Simulation summary

PBEsol predicts that a sheet of InSe (indium selenide) (uniaxially strained in-plane by -1.2%, normal to a shortest lattice vector) has a computed band gap of 1.53 eV.
r²SCAN gives HgMnTe2 (space group Cm) a largest spin moment on one atom of 4.364 μB.
LDA gives monoclinic Mg5CdO6 (magnesium cadmium oxide) (space group Cm, #8) (constrained to the Mg5ZnO6 lattice) a mean electron mass of 0.34 electron masses.
MACE-MPA-0+D3(BJ) (machine-learned potential) gives orthorhombic AlTaO4 (aluminum tantalum oxide) (space group Cmmm, #65) a volume of 10.4 Å³ per atom. Experiment gives AlTaO4 (C2/m) a volume of 11.73 Å³/atom (diffraction).
PET-OMAD-S (machine-learned potential) predicts that Zr2Tl3Al3 (space group P-4m2) has a lowest optical phonon at the zone centre (negative if imaginary) of 61.52 cm⁻¹.
PET-OMAD-S (machine-learned potential) predicts that monoclinic W2TiSi3 (tungsten titanium silicide) (space group Cm, #8) has an energy of formation of -0.38 eV per atom.
r²SCAN predicts that rock-salt SnTe (space group Fm-3m, #225) (remark: doubtful: it includes the strain energy of another functional's geometry) has an energy relative to the Cmcm structure of -31.46 meV/atom.
r²SCAN predicts that orthorhombic CaMnAsBr (space group Pmm2, #25) (remark: not the ground state) has a net moment of 1.25 μB per atom.
rSCAN predicts that half-Heusler HfPtGe has a volume of 19.2 Å³ per atom.
SevenNet-l3i5 (machine-learned potential) predicts that PbFeO2 (space group P4/mmm) (remark: doubtful: it relaxed to a cell whose proportions differ from the given one's by over 8%; without LO-TO splitting) has a top optical phonon of 337 cm⁻¹.
PBEsol predicts that orthorhombic NaAgH2O2 (space group Pma2, #28) (-1.2% (010) biaxial strain) has a lattice constant a of 6.163 Å, a lattice constant b of 6.734 Å, a lattice constant c of 2.902 Å, a density of 4.547 g/cm³, a mean distance to the nearest neighbour of 1.404 Å and a shortest distance from O to its first shell of neighbours of 0.985 Å.
optB88-vdW predicts that wurtzite MgTe (space group P63mc) (+1.5% biaxial strain in the (0001) plane) has a volume of 35.1 Å³ per atom. Experimentally, unstrained MgTe (P63mc) has a volume of 33.00 Å³/atom (diffraction).
PET-OMat-S (machine-learned potential) gives 3C-SiC (space group F-43m, #216) (-1% (111) biaxial strain) a volume of 10.3 Å³ per atom. Experiment gives unstrained SiC (F-43m) a volume of 10.35 Å³/atom (diffraction).
PBE gives monoclinic WMo2VTe8 (tungsten molybdenum vanadium telluride) (space group Pm, #6) a density of states within about 0.4 eV of the Fermi level of 0.390 states/eV per atom.
WC predicts that monoclinic SnSi4C2Ge3 (space group Cm, #8) (uniaxial [001] strain of -1%) has a density of states within about 0.2 eV of the Fermi level of 0.114 states/eV per atom.
PBE predicts that hexagonal HfMoN2 (hafnium molybdenum nitride) (space group P-6m2, #187) has an energy of formation of -0.90 eV per atom.
AM05 predicts that AgBiO2 (space group P4mm) (at 1.5 GPa) has a volume of 14.7 Å³ per atom.
PBEsol gives hcp Ta (space group P63/mmc, #194) a volume of 18.1 Å³ per atom. When Ta (P-421m) is measured, the volume is 18.44 Å³/atom (295 K, diffraction).
PBE gives orthorhombic MoAg intermetallic (space group Cmmm, #65) (uniaxial [001] strain of +2%) (remark: doubtful) a mean Fermi velocity of 4.944 10⁵ m/s.
r²SCAN predicts that rock-salt HfN has a volume of 11.6 Å³ per atom. In experiments on HfN (Fm-3m), the volume is 11.53 Å³/atom (diffraction).
r²SCAN gives trigonal PbCdSSe (space group P3m1, #156) (uniaxial [11-20] strain of -0.5%) a hole mass (harmonic mean over directions) of 0.533 m_e, an energy relative to the unstrained cell of 0.145 meV/atom and a uniaxial stress, positive in tension of -0.284 GPa.
PET-OMat-S (machine-learned potential) predicts that ZrVSi2 (space group Cmmm) (remark: without LO-TO splitting) has a top optical phonon of 371 cm⁻¹.
r²SCAN gives tetragonal Ba2ZrTiO6 (barium zirconium titanium oxide) (space group P4/mmm, #123) (remark: doubtful: it includes the strain energy of another functional's geometry) an energy of formation of -3.50 eV per atom.
PBEsol gives rhombohedral ordered Hg0.5Cd0.5O (space group R3m, #160) (constrained to the HgZnO2 lattice) a computed band gap of 0.00 eV.